GGA-PBEsol run on Au2InSn in P4/mmm (remark: doubtful) finished: DOS near EF (about ±0.2 eV) = 0.338 states/eV per atom
GGA-PBEsol run on Ti2NBr in P-6m2, +2% biaxial strain in the (0001) plane, other dimensions held finished: DOS near EF (about ±0.2 eV) = 0.629 states/eV per atom, mean magnitude of the group velocity on the Fermi surface = 2.923 10⁵ m/s, energy difference ΔE with respect to the unstrained lattice = 12.26 meV per atom, mean in-plane normal stress in the tension-positive convention = 7.096 GPa
GGA-PBE run on beta-FeB in Pnma, +2.4% biaxial strain in the (100) plane finished: DOS near EF (about ±0.2 eV) = 0.861 states/eV per atom, spin polarisation of the electronic states near the Fermi level = -72.20 %, largest local magnetic moment (spin contribution) = 1.202 μ_B, energy difference ΔE with respect to the unstrained lattice = 11.47 meV per atom, mean in-plane normal stress in the tension-positive convention = 9.420 GPa; vs observed: unstrained FeB (Pnma): ordered moment 1.1 μB (for Fe, 4 K, magnetisation)
PBE+D3(BJ) run on Si4C3Ge in P-4m2 finished: DOS near EF (about ±0.2 eV) = 0.173 states/eV per atom
DFT-LDA run on CoAl3 in P4/mmm, +1.6% (001) biaxial strain finished: DOS near EF (about ±0.2 eV) = 0.492 states/eV per atom, mean magnitude of the group velocity on the Fermi surface = 5.372 10⁵ m/s, energy difference ΔE with respect to the unstrained lattice = 5.314 meV per atom, mean in-plane normal stress in the tension-positive convention = 3.403 GPa
GGA-PBE run on MnCo3 in P4/mmm, -2% (001) biaxial strain finished: DOS near EF (about ±0.2 eV) = 0.973 states/eV per atom, mean magnitude of the group velocity on the Fermi surface = 2.448 10⁵ m/s, spin polarisation of the electronic states near the Fermi level = -38.50 %, largest local magnetic moment (spin contribution) = 3.154 μ_B, energy difference ΔE with respect to the unstrained lattice = 5.030 meV per atom, mean in-plane normal stress in the tension-positive convention = -3.603 GPa; vs observed: unstrained Co0.75Mn0.25 (alloy, Fm-3m): ordered moment 0.6 μB (for Co, average moment)
r2SCAN meta-GGA run on NaCl-type CdSe (remark: doubtful) finished: DOS near EF (about ±0.2 eV) = 0.061 states/eV per atom
PBE+D3(BJ) run on TaMoS4 in P-6m2, +1.2% (0001) biaxial strain finished: DOS near EF (about ±0.2 eV) = 0.396 states/eV per atom, energy difference ΔE with respect to the unstrained lattice = 3.969 meV per atom, mean in-plane normal stress in the tension-positive convention = 3.139 GPa